HfZr<sub>2</sub>TiO<sub>8</sub> [Pm], biaxial ε<sub>∥</sub> = +3%, (001) plane
functional: DFT (PBEsol)
volume: 20 Å³/atom

La<sub>4</sub>Pd<sub>3</sub>O<sub>8</sub> [I4/mmm], biaxial ε<sub>∥</sub> = +0.8%, (001) plane
functional: PBEsol+DMFT
theoretical band gap: 0.0 eV

AuInAg<sub>2</sub> [P4/mmm]
functional: HSE06 hybrid DFT
remark: without LO-TO splitting
highest zone-center phonon: 140 cm-1

NaRbZnS<sub>2</sub> [P3m1]
functional: PET-OMat-S (machine-learned potential)
remark: doubtful: the cell is unstable against strain in DFT
elastic constant C11: 38.92 GPa
elastic constant C12: 30.91 GPa
elastic constant C13: 13.86 GPa
elastic constant C33: 62.33 GPa
elastic constant C44: -16.24 GPa

VIr3 [Pm-3m]
functional: r2SCAN meta-GGA
Poisson's ratio (Hill average): 0.229
longitudinal speed of sound in a polycrystal: 5.926 km/s
transverse speed of sound in a polycrystal: 3.513 km/s
elastic Debye temperature: 481.9 K

TiCuAl [P6<sub>3</sub>/mmc]
functional: HSE06 hybrid DFT
remark: doubtful: it includes the strain energy of another functional's geometry
formation energy: -0.3 eV/atom

V<sub>2</sub>TiMoSi<sub>4</sub> [Pmm2]
functional: DFT (PBEsol)
bulk modulus: 179 GPa

SnSi<sub>3</sub> [Pmmn]
functional: RPA@r2SCAN
formation energy: 0.1 eV/atom

YSeO<sub>3</sub>F [P2<sub>1</sub>/m], uniaxially strained by -0.75% along [100]
functional: DFT (PBEsol)
volume: 16 Å³/atom

CsLaS<sub>2</sub> [P6<sub>3</sub>/mmc]
functional: r2SCAN meta-GGA
shear modulus (Hill average): 21.18 GPa
Young's modulus (Hill average): 53.78 GPa
elastic constant C11: 71.18 GPa
elastic constant C12: 26.42 GPa
elastic constant C13: 22.37 GPa

SnSi2Ge3 [Cm], +1% biaxial strain in the (001) plane
functional: DFT-LDA
theoretical band gap: 0.2 eV

AuNiSn<sub>4</sub> [P4/mmm]
functional: PET-OMat-S (machine-learned potential)
volume: 23 Å³/atom

Ba<sub>2</sub>SrCaBi<sub>2</sub>Br<sub>2</sub> [R3m]
functional: rev-vdW-DF2
volume: 42 Å³/atom

Ca<sub>3</sub>Ga<sub>2</sub>As<sub>4</sub> [C2/c]
functional: DFT (PBEsol)
bulk modulus: 51 GPa

monoclinic gallium monotelluride, uniaxial ε_[010] = +4.5%, ε<sub>⊥</sub> = 0
functional: rVV10
remark: without LO-TO splitting
highest zone-center phonon: 253 cm-1
expt.: unstrained GaTe (monoclinic, C2/m): highest zone-centre phonon = 283.8 cm⁻¹ (angle-resolved polarized Raman)

Y<sub>3</sub>Zr [Pm-3m]
functional: HSE06 hybrid DFT
remark: without LO-TO splitting
highest zone-center phonon: 152 cm-1

ZrV2C [P63/mmc]
functional: DFT (PBEsol)
density of states within about 0.2 eV of the Fermi level: 1.315 states/eV per atom

KNaTl<sub>2</sub>Si<sub>2</sub> [P4mm]
functional: r2SCAN meta-GGA
formation energy: 0.2 eV/atom

LaInSiSn [Pmmm]
functional: DFT (PBEsol)
density of states within about 0.2 eV of the Fermi level: 0.508 states/eV per atom
mean Fermi velocity: 6.920 10⁵ m/s
shear modulus (Hill average): 37.20 GPa
Young's modulus (Hill average): 94.51 GPa
Drude plasma energy (mean over directions): 6.646 eV
resistivity times mean free path, ρλ (mean over directions): 10.69 10⁻¹⁶ Ω m²

MgLaAgP<sub>2</sub> [P3m1]
functional: DFT (PBEsol)
static dielectric constant: 21

trigonal BaSi2 [P-3m1], +2.4% uniaxial strain along [0001], other dimensions held
functional: rSCAN
density of states within about 0.2 eV of the Fermi level: 0.255 states/eV per atom
mean Fermi velocity: 5.632 10⁵ m/s

AuPt<sub>2</sub>Sn [P4/mmm]
functional: MVS
density of states within about 0.2 eV of the Fermi level: 0.368 states/eV per atom
mean Fermi velocity: 7.200 10⁵ m/s

fcc copper, uniaxially strained by +2% along [110]
functional: optB86b-vdW
volume: 12 Å³/atom
expt.: unstrained Cu (Fm-3m): volume = 11.83 Å³/atom (diffraction)

LaNbS4 [P2/c]
functional: r2SCAN meta-GGA
electron effective mass: 1.19 m_e

Cs<sub>2</sub>PdF<sub>3</sub>Cl [Amm2]
functional: HSE06 hybrid DFT
formation energy: -2.1 eV/atom

tau-manganese aluminum
functional: HISS
theoretical band gap: 0.0 eV

ZrTa<sub>2</sub>C [Cmmm], biaxial ε<sub>∥</sub> = -1%, (001) plane
functional: DFT (PBEsol)
remark: without LO-TO splitting
highest zone-center phonon: 751 cm-1

Ag<sub>4</sub>TiTe<sub>4</sub> [I-42m]
functional: DFT-LDA
theoretical band gap: 0.9 eV

BaSr3H4N4 [Imm2]
functional: DFT (PBEsol)
formation energy: -0.7 eV/atom

Ce<sub>3</sub>P<sub>4</sub> [R-3m]
functional: DFT (PBEsol)
elastic constant C44: 41.95 GPa
Poisson's ratio (Hill average): 0.371
longitudinal speed of sound in a polycrystal: 4.153 km/s
transverse speed of sound in a polycrystal: 1.882 km/s
elastic Debye temperature: 223.5 K

Hf<sub>2</sub>SSe<sub>2</sub>Te [P3m1]
functional: HSE06+D3(BJ)
theoretical band gap: 0.0 eV

HfPdGa [P-6m2]
functional: PET-OMat-S (machine-learned potential)
lowest optical phonon at the zone centre (negative if imaginary): 85.13 cm⁻¹